First-principles data

r²SCAN with HSE06 band edges run on CdCu₂SiSeS₃ in Cm, no. 8, N_{Se} (remark: further charges may be stable) finished: transition level above valence band (0/-1) = 0.56 eV, transition level below conduction band (0/-1) = 1.53 eV
r²SCAN run on Ni₂DyGe₂(103) slab in I4/mmm, no. 139, outermost layer Ni, subsurface Ge finished: tensile surface stress averaged over directions = 1.1 N/m
r²SCAN run on AlGaAg₂Y₄(101̄1) slab in R3̄m, no. 166, outermost layer Al, subsurface Y finished: work function = 3.70 eV
r²SCAN run on Rh₃Er₂Si(0001) slab in R3̄m, no. 166, outermost layer Si, subsurface Er and, on the other side, outermost layer Er, subsurface 3 Rh finished: mean surface energy = 2.00 J/m², mean tensile surface stress averaged over directions = 3.7 N/m
r²SCAN+U run on Mg(VₓAl₁₋ₓ)₂O₄ (x = 0.25) in I4₁/amd, no. 141, chemically disordered alloy finished: mean nearest neighbour distances (V–O) = 2.02 Å, mean nearest neighbour distances (Al–O) = 1.92 Å
r²SCAN run on 3C-silicon carbide, B_{C}–B_{C} complex finished: transition level above valence band (+1/0) = -0.03 eV, transition level above valence band (0/-1) = 0.78 eV, transition level above valence band (-1/-2) = 1.36 eV
HSE run on zinc telluride, V_{Te}–Cl_{Te} complex (remark: Cl_Te–v_Te(0) can rearrange into a lower defect; the host may rearrange around Cl_Te–v_Te(0); the host may rearrange around Cl_Te–v_Te(-1)) finished: metastable transition level above valence band (0/-1) = 1.13 eV, metastable transition level below conduction band (0/-1) = 1.11 eV
r²SCAN+rVV10 run on orthorhombic CsPbBr3 in Pnma, (001) surface, ending in half a plane of Br over Pb, from the bulk band edges finished: ionization energy = 6.59 eV; vs expt.: CsPbBr3 (Pnma): ionisation energy 5.8 eV (film)